First-principles data

DFT-r2SCAN gives AlB2-type DyGa2 a formation energy per atom of -0.77 eV atom⁻¹.

r2SCAN+D4 predicts that HfTe4Cl6 (space group P-1, no. 2) has an electric field gradient V_zz at the Cl site of 6.23 10²¹ V/m², an EFG asymmetry parameter η at Cl of 0.65, a ³⁵Cl NQR frequency of 6.57 MHz and a ³⁵Cl quadrupolar coupling constant C_Q of 12.30 MHz.

r2SCAN, averaged at 300 K predicts that ZnO2 (space group Pa-3, no. 205) has a mean hole effective mass m_h* of 1.24 mₑ.

DFT-PBEsol gives HfBi (space group P4/nmm) a calculated density of 13.02 g/cm3 and a DOS(E_F) of 0.56 per eV per atom.

r2SCAN+rVV10 predicts that Hg3SnF6 (space group P-1) has a formation energy per atom of -1.95 eV atom⁻¹.

r2SCAN+rVV10 with independent particles and HSE06's gap, at long wavelengths predicts that BaYAgTe3 (space group Cmcm) has an independent-particle birefringence Δn in the long-wavelength limit of 0.061 and a long-wavelength refractive index (IPA) of 2.81.

r2SCAN+rVV10 gives InAlSiO4 (space group P63, no. 173) a formation energy per atom of -2.65 eV atom⁻¹.

DFT-r2SCAN gives beta-Y2Si2O7 (space group C2/m) an ε_s of 8.7.

r2SCAN+rVV10 predicts that tetragonal CsSnI3 has a calculated density of 4.57 g/cm3, an E_hull (compound itself excluded from the hull) of 20 meV per atom and a cohesive energy per atom of 2.77 eV atom⁻¹.

PBEsol+DMFT at 600 K, paramagnetic predicts that NaMnAs (space group P4/nmm) (double counting: following, kelvin: 600) has a calculated paramagnetic-phase band gap from dynamical mean-field theory of 0.8 eV, a largest screened local moment along one axis from paramagnetic DMFT of 4.5 Bohr magnetons and a largest DMFT instantaneous local moment m_inst along the spin quantisation axis of 4.60 Bohr magnetons.

r2SCAN+rVV10 predicts that ZrRhGa (space group P-62m, no. 189) has a calculated density of 8.73 g/cm3, an E_hull (compound itself excluded from the hull) of -21 meV per atom, a cohesive energy per atom of 5.85 eV atom⁻¹ and a DOS(E_F) of 0.63 per eV per atom.

strained cells' levels (r2SCAN, without spin-orbit coupling) gives LiZn4GaO6 (space group C222) (temperature: 300, bands: hse06, carriers: electrons, doping: 19) a conduction-band deformation potential of 3.1 eV.

DFT-HSE06 gives La4O5Cl2 (space group R-3m, no. 166) a calculated minimum direct band gap of 5.45 eV.

DFT-PBEsol gives LuTaC2 (space group R-3m, no. 166) a ρ(300 K) for 8 nm × 8 nm wire of 52.9 μΩ cm.

DFT-PBEsol predicts that NaAl2Si2 (space group P-3m1) has an ω_ln of 15.6 meV, a clean-limit London penetration depth of 61 nm, a clean-limit coherence length of 876 nm and a λ⟨ω²⟩ of 243 meV².

DFT-r2SCAN gives Na2SrSnS4 (space group Fmm2, no. 42) a high-frequency dielectric constant ε_∞ of 4.66.

DFT-r2SCAN gives Tl3TmU5O18 (space group P-1, no. 2) a calculated density of 8.21 g/cm3 and an E_hull (compound itself excluded from the hull) of 55 meV per atom.

DFT-r2SCAN gives CaGa2S4 (space group Fddd) a cell volume per atom of 22.1 A^3/atom. Experiment gives CaGa2S4 (P21/c) a volume of 22.55 Å³/atom (270 K, diffraction).

r2SCAN+rVV10 gives Zr2PTe2 (space group R-3m, no. 166) a solar absorption efficiency of a flat surface of 57 %, a LSPR quality factor −ε′/ε″ (λ = 1064 nm) of 0.00, a reflectivity R(λ = 1064 nm) of 47 %, a visible light transmittance of a film 10 nm thick of 30 %, a reflectance contrast between polarisations at 1064 nm of 14 points and an E_p,mid/E_p,max of the three principal plasma energies of 1.

HSE06+D3 gives WMoTe4 (space group P-6m2) a calculated band gap of 0.91 eV.

DFT-r2SCAN predicts that Yb2NiAg2Zn4 (space group Cm, no. 8) has a formation energy per atom of -0.30 eV atom⁻¹.

DFT-r2SCAN predicts that BaIrBi (space group P213, no. 198) has a formation energy per atom of -0.47 eV atom⁻¹.

r2SCAN+rVV10 gives rock-salt GaTe (space group Fm-3m) a calculated density of 6.63 g/cm3, an E_hull (compound itself excluded from the hull) of 185 meV per atom, a cohesive energy per atom of 3.00 eV atom⁻¹ and a DOS(E_F) of 0.36 per eV per atom. Experimentally, GaTe (monoclinic, C2/m) has a density of 5.44 g/cm³.

G0W0@r2SCAN (with r2SCAN's spin-orbit coupling added) gives K2LiNbO4 (space group I-4, no. 82) a calculated smallest direct gap from G0W0 with spin-orbit coupling of 7.07 eV and a calculated difference between the direct and fundamental band gaps (G0W0+SOC) of 0.01 eV.